With HSE, we obtain for PbGe7 [P-4m2] a theoretical bandgap energy of 0.00 eV.
With GW (G₀W₀@r²SCAN), we obtain for PtN2 [Pa-3] (+2.4% biaxial strain in the (001) plane, other dimensions held) a theoretical bandgap energy of 1.59 eV.
With HSE, we obtain for wurtzite boron monophosphide [P6₃mc] a theoretical bandgap energy of 1.79 eV. Experimentally, BP (F-43m) has a band gap of 2.0 eV (298 K).
With EV93, we obtain for Li₂CaGeSe₂S₂ [Fmm2] a theoretical bandgap energy of 2.12 eV.
Calculations on LiTi₂IO₆ [R3] with LDA yield a theoretical bandgap energy of 0.27 eV.
Calculations on HgZnSe₂ [Pmc2₁] (lattice fixed to that of HgCdSe₂) with LDA yield a theoretical bandgap energy of 0.00 eV.
Calculations on divanadium pentasulfide (V₂S₅) [C2/c] with vdW-DF2 yield a theoretical bandgap energy of 0.21 eV.
Calculations on ZnGa₂STe₂Se [P1] ((100)-plane biaxial strain: +1.6%, cell clamped out of plane) with GGA-PBEsol yield a theoretical bandgap energy of 0.83 eV.
Calculations on Cs₂AlH₅ [P4/mmm] with GW (G₀W₀@r²SCAN) yield a theoretical bandgap energy of 4.34 eV.
With r²SCAN0, we obtain for silicon dioxide (SiO₂) [Pnma] a theoretical bandgap energy of 8.57 eV. Experiment gives SiO2 (phase not stated) a band gap of 9.0 eV (indirect).
Calculations on Pb₂ZnO₂I₂ [C2/m] with GW (G₀W₀@r²SCAN) yield a theoretical bandgap energy of 3.20 eV.
With GGA-PBEsol, we obtain for Hf4Pd [I4/mmm] a theoretical bandgap energy of 0.00 eV.
Calculations on HgZn7S6Te2 [P3m1] (+2% biaxial strain in the (0001) plane) with TPSSh yield a theoretical bandgap energy of 0.91 eV.
With HISS, we obtain for CoSnCl₅F [P1] (under 1 GPa pressure) a theoretical bandgap energy of 4.37 eV.
Calculations on HfSn₂SSe₅ [P3m1] with r²SCAN+D3(BJ) yield a theoretical bandgap energy of 0.93 eV.
Calculations on SrAs2Se2S2 [P1] with AM05 yield a theoretical bandgap energy of 1.17 eV.
With PBE0, we obtain for Ge₂SiN₄ [Imma] (-2.25% biaxial strain parallel to (001)) a theoretical bandgap energy of 4.32 eV.
With GGA-PBEsol, we obtain for NiIn₂ [P4/mmm] a theoretical bandgap energy of 0.00 eV.
With GGA-PBEsol, we obtain for ZrPtAl [P6₃/mmc] a theoretical bandgap energy of 0.00 eV.
With SCAN, we obtain for CaYIr2Ga [Imm2] (+1.5% shear strain between [001] and [100]) a theoretical bandgap energy of 0.00 eV.
Calculations on Na₃InP₂O₈ [C2/m] with M08-SO yield a theoretical bandgap energy of 8.42 eV.
With GGA-PBEsol, we obtain for Pd₄CuAl₃ [P4/mmm] a theoretical bandgap energy of 0.00 eV.
Calculations on AlB₂P₃ [P3m1] with HSE03 (remark: doubtful) yield a theoretical bandgap energy of 0.31 eV.
With LC-ωPBE, we obtain for Ga₂SnGeSe₂ [R3m] a theoretical bandgap energy of 3.39 eV.
With HSE, we obtain for Nb₂MoW [Ama2] a theoretical bandgap energy of 0.00 eV.
Calculations on Na₂LiNb₃O₆ [Cm] with GW (G₀W₀@HSE06) yield a theoretical bandgap energy of 2.59 eV.
With GGA-PBEsol, we obtain for La₂ZnCd [Pmm2] a theoretical bandgap energy of 0.00 eV.
Calculations on ScMo₅ [C2/m] (-0.75% biaxial strain parallel to (001)) with HSEsol yield a theoretical bandgap energy of 0.00 eV.
With HSE, we obtain for Sr2PtAl [R3m] (+1% uniaxial strain along [11-20]) a theoretical bandgap energy of 0.00 eV.
Calculations on ZnCd₃SSe₂Te [Cm] (+3% [010] uniaxial strain) with vdW-DF-cx yield a theoretical bandgap energy of 0.47 eV.
Calculations on chalcopyrite ZnSiP2 [I-42d] (-1% biaxial strain in the (100) plane) with GLLB-SC yield a theoretical bandgap energy of 2.10 eV. Experimentally, unstrained ZnSiP2 (I-42d) has a band gap of 2.2 eV (approximate value).
Calculations on 1T-titanium(IV) sulfide (under +2.4% shear between [11̄00] and [112̄0]) with HSE06+D3(BJ) (remark: doubtful) yield a theoretical bandgap energy of 0.28 eV. In experiments on TiS2 (P-3m1), the band gap is 0.3 eV (give or take 0.1, an indirect gap, at an unstated temperature, by angle-resolved photoemission, on a nearly stoichiometric sample).